Computed values

formula  space group  case  method  formation energy from the elements [eV/atom]  expt.
CuTe2  Pnnm  -  r2SCAN+rVV10  -0.02  -
LiB<sub>2</sub>N<sub>2</sub>I  Imm2, No. 44  -  rev-vdW-DF2  -1.28  -
Rh<sub>3</sub>InPbS<sub>2</sub>  R-3m, No. 166  -  r2SCAN  -0.55  -
YMg<sub>3</sub>Bi<sub>3</sub>  R3m, No. 160  -  r2SCAN  -0.51  -
YGa<sub>2</sub>  P6/mmm, No. 191  -  PBEsol  -0.72  formation enthalpy = -0.7058 eV/atom (powder, high-temperature direct synthesis calorimetry)
ScPd<sub>3</sub>Ag  Cm, No. 8  -  PBEsol  -0.55  -
Sc<sub>5</sub>Pt<sub>2</sub>  C2/c, No. 15  -  r2SCAN  -0.86  -
BeGa2Se4  I-42m  -  r2SCAN  -0.78  -
Bi<sub>2</sub>InS<sub>4</sub>Cl  C2/m, No. 12  -  r2SCAN+rVV10  -0.72  -
MoB<sub>2</sub>  Pmmn, No. 59  -  r2SCAN  -0.35  MoB2 (phase not stated): formation enthalpy = -23 kcal/mol, or -0.332 eV/atom (298 K)
Na6ZnS4  P63mc  -  r2SCAN+rVV10  -1.25  -
MgPb<sub>2</sub>H  P-3m1, No. 164  -  r2SCAN  -0.02  -
VBe<sub>12</sub>  I4/mmm, No. 139  -  r2SCAN  -0.11  -
BaSrPd  R3, No. 146  no spin  r2SCAN+rVV10  -0.40  -
AuCu3-type LaPd<sub>3</sub>  -  -  r2SCAN  -0.82  -
Pt2CuZn  Fm-3m  -  r2SCAN  -0.41  -
Cd<sub>2</sub>AuAlTe<sub>4</sub>  I-42m, No. 121  -  r2SCAN+rVV10  -0.40  -
CaSnS<sub>3</sub>  R-3, No. 148  -  r2SCAN+rVV10  -1.24  -
Sr2HgWO6  C2/m  -  r2SCAN  -2.38  -
K<sub>8</sub>Hf<sub>4</sub>Te<sub>3</sub>F<sub>18</sub>  P6<sub>3</sub>/m, No. 176  -  r2SCAN  -3.19  -
CsAgO  I4/mmm, No. 139  -  r2SCAN  -0.87  -
LiNb<sub>2</sub>O<sub>4</sub>H  R-3m, No. 166  -  rev-vdW-DF2  -2.29  -
MoTcRh2  I-4m2  -  r2SCAN  -0.09  -
GaTeI  P3m1, No. 156  -  r2SCAN+D4  -0.48  -
KCdSn<sub>3</sub>  I4mm, No. 107  -  r2SCAN  -0.16  -
BaPdTe  P213  -  r2SCAN  -1.19  -
YCu  Pm-3m  -  PBEsol  -0.22  formation enthalpy = -39 kJ/mol
Al4P2S3  Cmc21  -  HSE06  -0.98  -
Be  R-3m, No. 166  -  r2SCAN+rVV10  0.04  -
In<sub>2</sub>ZrBr<sub>3</sub>Cl<sub>3</sub>  Cm, No. 8  -  r2SCAN+rVV10  -1.47  -
SnAsBr  P2<sub>1</sub>/m, No. 11  -  r2SCAN+rVV10  -0.27  -
Ba(ClO<sub>2</sub>)<sub>2</sub>  C2/m, No. 12  -  r2SCAN+rVV10  -0.98  Ba(ClO2)2 (phase not stated): formation enthalpy = -662 kJ/mol (298.15 K)